| Compound | Symmetry | Theory | Result | measured |
|---|---|---|---|---|
| TiRu3O8 | Immm | r2SCAN | particle elongation (Gibbs–Wulff construction) 1.15; particle flatness (Wulff model) 1.21; percentage of total facet area from the dominant form in the equilibrium morphology 37 %; Wulff-shape surface energy Σγ_hkl A_hkl/ΣA_hkl 1.279 J/m2; E_form (5 nm NP) -1.570 eV per atom; sphericity of the Wulff shape 0.89 | - |
| LiGe₂N₃ | Cmc2₁ | HSE06 | mean atomic volume 11.0 Å³/atom | - |
| Ge₇IrTe₁₆ | I4̄ | r2SCAN+rVV10 | calculated energy band gap 0.00 eV | - |
| GeAsSe | Pnna | r2SCAN+D4 | mean atomic volume 25.9 Å³/atom | volume = 24.94 Å³/atom (diffraction) |